Simulation summary

PBEsol predicts that Ga4Rh4Zr3HfMg4 (space group No. 215) has a ΔH_f of -0.55 eV/atom. r2SCAN gives a (10-10) slab of Zn4Sc2MgCa (space group No. 166) (5.4 Å thick) an E_surf of 1.00 J m-2. r2SCAN+D3(BJ) gives Ga3Rh2Ru (space group No. 123) a calculated band gap of 0.00 eV. LDA predicts that a (10-11) slab of Au3Pd3Sc (space group No. 148) (11.8 Å thick) has a N(E) within ~0.2 eV of E_F of 0.446 states/eV per atom. PBEsol gives Sc2Rh4ZnCd (space group P4/mmm) a volume of 15.3 Å^3/atom. rev-vdW-DF2 gives a sheet of NbSe2Cl2 (space group P-1) (2 layers) (remark: doubtful) a CBM effective mass of 3.27 m0. mTASK gives BiInRbCsI6 (space group No. 146) a hole eff. mass (directional harmonic avg.) of 0.109 m0. optB88-vdW gives a La_Ba center in AuMgBa (space group No. 187) (1 of 8 replaced) a N(E) within ~0.4 eV of E_F of 0.718 states/eV per atom. HSE06 predicts that GaAgMg2Se4 (space group No. 121) has a CBM effective mass of 0.17 m0. PBEsol predicts that Sb substituting for Bi (next to 6 Hf) in Hf3ZrBi2P2 (space group P3m1) (25% Sb) has a N(E) within ~0.4 eV of E_F of 0.325 states/eV per atom. r2SCAN+rVV10 predicts that a (10-10) slab of NiMnSe2 (space group No. 164) (6.3 Å thick) has a work function φ of 5.38 eV. AM05 gives a neutral Va_Ca center in CaKRbH4 (space group No. 107) (35-atom supercell) a total spin magnetic moment of the cell of 2 μ_B and a max. atomic spin moment m_s of 0.680 μ_B. optPBE-vdW gives a (100) slab of SnPt5 (space group No. 12) (16.7 Å thick) a N(E) within ~0.2 eV of E_F of 0.966 states/eV per atom. MACE-MPA-0 (machine-learned potential) gives a N_O center (next to 1 Ge and 2 Zr) in TiZr2GeO8 (space group No. 65) (1 of 32 replaced) an energy of substitution of 4.81 eV. SevenNet-l3i5+D3(BJ) (machine-learned potential) predicts that Ca2CuSb (space group I4/mmm) has a polycrystalline shear modulus in the Voigt-Reuss-Hill approximation of 16.67 GPa, a modulus of elasticity (Hill average) of 45.06 GPa, a ν_H of 0.351, a longitudinal wave velocity of the polycrystalline aggregate of 4.019 km/s, a transverse acoustic velocity v_T in polycrystalline form of 1.923 km/s and a θ_D from the mean sound velocity of 221.9 K. r2SCAN+D3(BJ) predicts that VSe2N3Cl2 (space group No. 2) has a volume of 19.2 Å^3/atom. HSE06 gives a Zn_Al center in orthorhombic gadolinium aluminate (1 of 8 replaced) a calculated maximum bandgap in the neighbourhood of the Fermi energy of 5.814 eV, a calculated E_LUMO − E_HOMO of 0.796 eV, a total spin magnetic moment of the cell of 57 μ_B and a max. atomic spin moment m_s of 6.940 μ_B. In the lab, undoped GdAlO3 (Pnma) shows an optical gap of 7.08 eV (host exciton energy). r2SCAN predicts that a (110) slab of Sn6CuAu3Pd2 (space group No. 12) (8.2 Å thick) has an average nearest-neighbor distance ⟨d_NN⟩ of 2.683 Å, a film thickness (nucleus to nucleus) of 7.293 Å and a separation of the closest pair of atoms of 2.614 Å. HSE06 predicts that Ni2LaSbN (space group No. 63) (remark: doubtful: it includes the strain energy of another functional's geometry) has a ΔH_f of -0.67 eV/atom. HSE06 predicts that a (110)-oriented film of InAgPtSc (~12 Å thick, outermost Ag replaced by Au) has a work function φ of 4.22 eV. vdW-DF2 predicts that a Ru_Fe center in Ni4CoFe2 (space group No. 139) (doped with 25% ruthenium) has a N(E) within ~0.4 eV of E_F of 1.433 states/eV per atom, a spin polarization near the Fermi level of -17.88 %, a total spin magnetic moment of the cell of 12.07 μ_B and a max. atomic spin moment m_s of 2.269 μ_B. r2SCAN gives a neutral Va_Y center in Sn9Y2Mg (space group No. 123) (24-atom supercell) a N(E) within ~0.4 eV of E_F of 0.475 states/eV per atom. r2SCAN+SOC predicts that TlAcSe2 (space group No. 166) (remark: doubtful: it includes the strain energy of another functional's geometry) has a ΔH_f of -1.62 eV/atom. PBEsol gives an As_Si center in magnesium orthosilicate (Mg2SiO4) (space group No. 36) (1 of 6 replaced) (remark: doubtful) a calculated maximum bandgap in the neighbourhood of the Fermi energy of 2.217 eV. When undoped Mg2SiO4 (forsterite, Pnma) is measured, the band gap is 8.7 eV (300 K, normal-incidence specular reflectance).